Relaxed structures from a DFT study of InSb (F-43m) with C on 3.12% of the Sb sites (4.5×10²⁰ cm⁻³); periodic array of neutral dopants, at the undoped r2SCAN+rVV10 lattice

They can include metastable forms, forms that only their symmetry keeps from distorting, and reference structures, such as a clean host or a free molecule. Many lattices were held, and may come from another functional.

A doped cell (1 C, 32 In and 31 Sb atoms), relaxed in r2SCAN on the undoped crystal's lattice:
64
Lattice="13.0415 0 0 0 13.0415 0 0 0 13.0415" pbc="T T T"
In 6.565 0.024 0.049
In 13.038 0.003 0.032
In 3.213 3.244 0.049
In 9.782 3.26 0.034
In 6.522 6.52 0.007
In 13.018 6.478 0.049
In 3.257 9.785 0.005
In 9.8 9.829 0.049
Sb 4.888 4.883 1.644
Sb 1.619 8.151 1.643
Sb 8.16 8.154 1.643
Sb 4.891 11.423 1.643
Sb 8.25 1.601 1.735
Sb 1.527 1.664 1.734
Sb 11.442 4.792 1.735
Sb 11.377 11.515 1.735
In 3.229 0.003 3.264
In 6.548 3.261 3.266
In 3.214 6.478 3.284
In 9.782 6.494 3.265
In 6.564 9.828 3.284
In 13.039 9.812 3.265
In 10.103 0.327 3.588
In 12.716 2.938 3.588
Sb 4.889 1.631 4.894
C 11.41 1.633 4.895
Sb 1.528 4.791 4.861
Sb 8.251 4.792 4.926
Sb 4.89 8.152 4.895
Sb 11.411 8.153 4.894
Sb 1.528 11.513 4.926
Sb 8.251 11.514 4.861
In 12.716 0.325 6.199
In 10.103 2.938 6.199
In 6.551 0.005 6.523
In 3.229 3.259 6.522
In 6.566 6.477 6.505
In 13.037 6.491 6.522
In 3.215 9.827 6.505
In 9.782 9.813 6.521
Sb 1.527 1.6 8.053
Sb 8.251 1.666 8.054
Sb 11.376 4.79 8.053
Sb 4.889 4.882 8.144
Sb 1.617 8.154 8.144
Sb 8.161 8.153 8.145
Sb 4.888 11.425 8.143
Sb 11.442 11.514 8.053
In 3.213 0.024 9.739
In 6.564 3.244 9.74
In 9.8 6.477 9.739
In 13.019 9.829 9.739
In 9.782 0.003 9.755
In 13.038 3.261 9.755
In 3.255 6.52 9.781
In 6.522 9.787 9.78
Sb 4.889 1.633 11.415
Sb 11.41 1.632 11.415
Sb 1.618 4.883 11.416
Sb 8.16 4.882 11.415
Sb 4.89 8.152 11.413
Sb 11.409 8.153 11.414
Sb 1.62 11.423 11.413
Sb 8.159 11.423 11.416
